First-principles data

compound & space group & system & method & remark & result & experiment \\
\hline
Y₅InTe₄ (100) surface & I4/m, no. 87 & thickness t = 9.6 Å & hybrid DFT (HSE06) & - & N(E) within ~0.2 eV of EF 0.419 states/eV per atom & - \\
Sc₂RuCo (110) surface & P4/mmm, no. 123 & thickness t = 6.6 Å & DFT (r2SCAN) & - & vacuum work function 4.20 eV & - \\
MgIn₂ & I4/mmm, no. 139 & - & DFT (LDA) & - & N(E) within ~0.4 eV of EF 0.425 states/eV per atom & - \\
PbZn₃SSe₃ & Pmm2, no. 25 & - & hybrid DFT (HSE06) & - & ΔEf -0.69 eV/atom & - \\
zircon-type LuVO4 & I41/amd & W substituting for Lu, 25% W & vdW-DF-cx & - & M_tot per cell 1 Bohr magnetons; maximum site-projected spin moment 1.387 Bohr magnetons & - \\
Hf₃Se₂Te₄ & P3m1, no. 156 & neutral point defect V_Hf (site 2 of 3), supercell size: 36 atoms & rev-vdW-DF2 & - & N(E) within ~0.4 eV of EF 0.357 states/eV per atom & - \\
FePt₃Ga (001) surface & C2/c, no. 15 & thickness t = 4.4 Å & DFT (PBEsol) & - & γ_surf 1.66 J/m2 & - \\
Ga₆Al₂NP₇ & Cm, no. 8 & neutral point defect Alᵢ, supercell size: 48 atoms & TM & doubtful & M_tot per cell 0.499 Bohr magnetons; maximum site-projected spin moment 0.035 Bohr magnetons & - \\
Mg₃Pt₃Al₂ & P6₃/mcm, no. 193 & neutral point defect Mg_Pt, supercell size: 32 atoms & BEEF-vdW & - & N(E) within ~0.4 eV of EF 0.337 states/eV per atom & - \\
Ti₆CoGa₂ & P-62m, no. 189 & neutral point defect Hᵢ, supercell size: 27 atoms & hybrid DFT (HSE06) & - & N(E) within ~0.4 eV of EF 0.745 states/eV per atom & - \\
TaWS₃Se & Cm, no. 8 & 2D form, 1-layer-thick film & HSE06+D3(BJ) & - & calculated energy band gap 0.00 eV & - \\
In₃Ga₄P₅As₂ & Cm, no. 8 & neutral point defect P_In (site 3 of 3), supercell size: 42 atoms & DFT (r2SCAN) & - & M_tot per cell 0.000 Bohr magnetons; maximum site-projected spin moment 0.000 Bohr magnetons & - \\
Fe₂Ni (100) surface & Pnma, no. 62 & thickness t = 10.0 Å & DFT (r2SCAN) & - & vacuum work function 4.01 eV & - \\
Sc₂HfZn₆ & P6/mmm, no. 191 & neutral point defect V_Zn, 27-atom simulation cell, with respect to the elemental phases & vdW-DF3-opt2 & doubtful: it includes the strain energy of another functional's geometry & formation energy 1.90 eV & - \\
V3W3Mo2 & Immm & (100) surface, 6.1 Å film & DFT (r2SCAN) & doubtful: the cells may differ in a second way, such as a distortion that only some of them made, so their differences needn't come from the stated change & γ_surf 3.56 J/m2 & - \\
IrPdSi2 & P21/m & (010) surface, 8.8 Å film & DFT (PBEsol) & - & N(E) within ~0.2 eV of EF 0.469 states/eV per atom & - \\
Ga₄SeS₃ & P-6m2, no. 187 & point defect Si_Ga (site 3 of 4), on 1 of 32 sublattice sites & r2SCAN+D3(BJ) & - & substitutional energy 1.98 eV & - \\
Ag₃Cu₄ (11-20) surface & R-3m, no. 166 & thickness t = 6.8 Å & WC & doubtful: the k-mesh, or the interpolation on it, may be too coarse & N(E) within ~0.2 eV of EF 0.341 states/eV per atom & - \\
MoRh₃Al₂ (110) surface & P4/mmm, no. 123 & thickness t = 8.1 Å & r2SCAN-L & doubtful: it includes the strain energy of another functional's geometry & γ_surf 2.15 J/m2 & - \\
Sc₃Pd₂Ge₄ & C2/m, no. 12 & point defect Al_Ge (9-fold site), on 1 of 12 sublattice sites & DFT (r2SCAN) & - & substitutional energy 0.26 eV & - \\
MgAu7Al2 & I4/mmm & (110) surface, 4.3 Å film & DFT (PBEsol) & - & γ_surf 0.98 J/m2 & - \\
Sc₂SbSe & Pnma, no. 62 & - & DFT (PBEsol) & - & N(E) within ~0.4 eV of EF 0.502 states/eV per atom; VRH shear modulus G 45.86 GPa; VRH Young's modulus 115.0 GPa; Voigt-Reuss-Hill Poisson ratio ν_VRH 0.253; longitudinal wave velocity of the polycrystalline aggregate 5.091 km s⁻¹; polycrystalline shear wave velocity 2.925 km s⁻¹ & - \\
Sr₂CaO₃ & P-3m1, no. 164 & - & rigid-ion Morse (force field) & - & lowest optical phonon frequency at Γ (imaginary shown as negative) 110.4 1/cm & - \\
V₃Mo₅N₈ & P2/m, no. 10 & neutral vanadium antisite on the Mo site (site 1 of 4), 32-atom simulation cell, with respect to the elemental phases & hybrid DFT (HSE06) & doubtful: it includes the strain energy of another functional's geometry & formation energy -1.77 eV & - \\
NiBiO₄ (110) surface & I4₁md, no. 109 & thickness t = 4.7 Å & WC & - & CBM depth below vacuum 6.30 eV & - \\
Hf₂WSi₃C₆ & P3m1, no. 156 & neutral point defect C_Si (site 1 of 3), supercell size: 36 atoms & DFT (r2SCAN) & - & N(E) within ~0.4 eV of EF 0.179 states/eV per atom & - \\
Sc₂HfIr₃ & P4/mmm, no. 123 & - & DFT (PBEsol) & without LO-TO splitting & maximum zone-center phonon frequency (no LO-TO splitting) 314 1/cm & - \\
CaZr₄Zn₅ (101) surface & P4/mmm, no. 123 & thickness t = 13.2 Å & DFT (PBEsol) & - & N(E) within ~0.2 eV of EF 0.863 states/eV per atom & - \\
TiSnS4 & P2221 & Al substituting for Sn, 1 in 4 & LAK & - & M_tot per cell 1 Bohr magnetons; maximum site-projected spin moment 0.315 Bohr magnetons & - \\
Na2Cu2CrTe4 & C2/m & (010) surface, 4.0 Å film & DFT (PBEsol) & - & total magnetic moment per atom 0.22 μ_B/atom & - \\
CdZn4S5 & Imm2 & (010) surface, 9.6 Å film & DFT (r2SCAN) & - & calculated minimum direct energy gap 2.584 eV & CdZn4S5 (alloy, F-43m): band gap = 3.25 eV (film, 190 nm, optical absorption) \\
Mg₂La₃Au₃Sn (010) surface & Amm2, no. 38 & thickness t = 6.5 Å & BEEF-vdW & - & N(E) within ~0.2 eV of EF 1.021 states/eV per atom & - \\